Simulation summary

Calculations on a N dopant on an O site (N(O)) (site 2 of 4) in Ba₃Hf₂SnO₉ (#123) (5.56% N) with PBE0 yield a calculated largest E_g near the Fermi energy of 2.526 eV, a calculated energy gap between occupied and unoccupied states of 0.000 eV, a total spin magnetic moment of the cell of 1 μ_B and a maximum spin magnetic moment on a single atom of 0.658 μ_B.

Calculations on ordered Ga₀.₅Al₀.₅P₀.₅Sb₀.₅ (#160) with DFT (PBE) yield a Debye temperature (elastic) of 337.9 K.

With DFT (LDA), we obtain for the (0001) surface plane of rhombohedral antimony (#166) (7.4 Å film) a N(E) within ~0.2 eV of E_F of 0.117 states/eV per atom.

Experiment gives TiO2 (Pbcn) a band gap of 3.18 eV (powder, nanostructure, valence-loss EELS and UV-VIS diffuse reflectance). With PBEsol+U, we obtain for a neutral vacancy on the Ti sublattice (V(Ti)) in alpha-PbO2-type titanium dioxide (24-atom cell) a calculated largest E_g near the Fermi energy of 2.115 eV and a calculated energy gap between occupied and unoccupied states of 0.039 eV.

With BLYP, we obtain for ordered SrHf₀.₅Zr₀.₅S₂O (#12) (remark: doubtful: it includes the strain energy of another functional's geometry) an enthalpy of mixing ΔH_mix from the I4/m end members Sr₂HfZrO₆ and Sr₂HfZrS₆ of 18.77 meV atom⁻¹.

With Stillinger-Weber (force field), we obtain for HgZn2SeTe2 (P3m1) (remark: without LO-TO splitting) a highest Γ-point phonon frequency of 303 1/cm.

Calculations on the (1 0 0) surface plane of Ti₂NiSn (#40) (4.6 Å film) with DFT (PBE) yield a surface energy of 1.3 J m⁻².

Measurements on SrZrO3 (Pnma) find a formation enthalpy of -1767.3 kJ/mol, or -3.6634 eV/atom (298 K). With DFT (PBEsol), we obtain for strontium zirconate (SrZrO₃) (#74) a ΔH_f of -3.4 eV atom⁻¹.

With DFT (LDA), we obtain for the (010) surface of marcasite-type FeP2 (Pnnm) (11.2 Å film) (remark: doubtful: it includes the strain energy of another functional's geometry) a surface energy of 2.2 J m⁻².

Calculations on a W dopant on a Ta site (W(Ta)) in fergusonite lutetium tantalate (#15) (1 in 4) with DFT (PBEsol) yield a total spin magnetic moment of the cell of 0.999 μ_B and a maximum spin magnetic moment on a single atom of 0.693 μ_B.

With DFT (r2SCAN), we obtain for vacancy-ordered double perovskite cesium hexachloroplatinate (#225) a ΔH_f of -1.5 eV atom⁻¹.

Calculations on Ti₂CSi (#31) with PET-OMat-S (machine-learned potential) yield a G_VRH of 90.18 GPa, a VRH Young's modulus of 227.6 GPa, a ν (Hill average) of 0.262, an isotropic aggregate V_P of 7.805 km/s, a polycrystalline transverse sound velocity of 4.431 km/s and a Debye temperature (elastic) of 635.8 K.

Calculations on Na₂ZnSnO₄ (#12) with PBEsol+D3 yield a calculated minimum direct energy gap of 1.732 eV.

Calculations on a N dopant on an O site (N(O)) (next to 2 Hf) in GeHf₂O₆ (#21) (4.17% N) with DFT (PBE) yield a unit-cell edge length a of 6.045 angstrom, a b-axis lattice constant of 10.11 angstrom, a lattice parameter c of 6.573 angstrom, a mean dopant–neighbour distance over the 2 closest atoms of 2.033 angstrom and a change in cell volume per atom of 0.630 %.

Calculations on ordered Cd₀.₂Zn₀.₈S (#8) with DFT (PBE) yield a unit-cell edge length a of 6.767 angstrom, a b-axis lattice constant of 3.907 angstrom and a lattice parameter c of 16.27 angstrom.

Calculations on a neutral C interstitial in Al (Fm-3m) (27-atom cell, from the pure elements) with DFT (PBE) (remark: doubtful: it includes the strain energy of another functional's geometry) yield an E_form of 1.5 eV.